Crystal	Space group	Case	Functional	Result	experiment
Co4NiS8V	#160	-	DFT-PBEsol	E_f -0.65 eV/atom	-
vanadium(III) sulfide	#167	-	PBEsol+DMFT	largest persistent d-electron local moment in the paramagnet 0.636 μ_B; max. instantaneous d moment 1.943 μ_B; m*/m_band 1.795	-
niobium monosulfide	#187	+0.75% biaxial strain parallel to (0001)	SG4	mean atomic volume 15.2 A^3/atom	unstrained NbS (P-6m2): volume = 15.55 Å³/atom (diffraction)
Cu3Ti2	#129	+2.4% biaxial strain parallel to (001)	DFT-r2SCAN	mean atomic volume 13.9 A^3/atom	unstrained Cu3Ti2 (P4/nmm): volume = 13.67 Å³/atom (diffraction)